Computed values

| Crystal | Space group | Method | Result | experiment |
|---|---|---|---|---|
| northupite (Na₃MgC₂O₆Cl) | - | DFT (r2SCAN) | volume 13.2 Å³/atom | volume 13.39 Å³/atom (diffraction) |
| NaCl-type CsF | - | r2SCAN+rVV10 | change of the mean refractive index with pressure 14.15 10⁻³ per GPa; largest stress-optic coefficient 5.7 per TPa; largest acousto-optic figure of merit for longitudinal sound 7.74 10⁻¹⁵ s³/kg; largest Brillouin figure n⁷p²/ρv 89.0 10⁻⁹ m² s/kg | - |
| alpha-Pt₂Si | - | DFT (r2SCAN) | share of sunlight that a flat surface absorbs 33 %; plasmonic quality −ε1/ε2 at 633 nm 0.36; reflectance at 633 nm 64 %; transmittance of daylight through a film 10 nm thick 27 %; contrast of the reflectance between polarisations at 633 nm 21 points; mean ε2 of the transitions between bands from 800 to 2500 nm 14.8 | - |
| trigonal WIn₂Ba₃O₉ | P3̄m1 | hybrid DFT (HSE06) | volume 14.4 Å³/atom | - |
| triclinic Rb₂I₆BrCl | P1̄ | r2SCAN+rVV10 | net moment 0.00 μB/atom | - |
| tetragonal SnBaTeS | P4/nmm | r2SCAN+rVV10 | volume 32.5 Å³/atom | - |
| SiHClF6 | P1 | hybrid DFT (HSE06) | calculated least direct gap 5.30 eV | - |
| trigonal Rh₃Hf₂Li | P3̄m1 | DFT-PBEsol | energy of formation -0.78 eV/atom | - |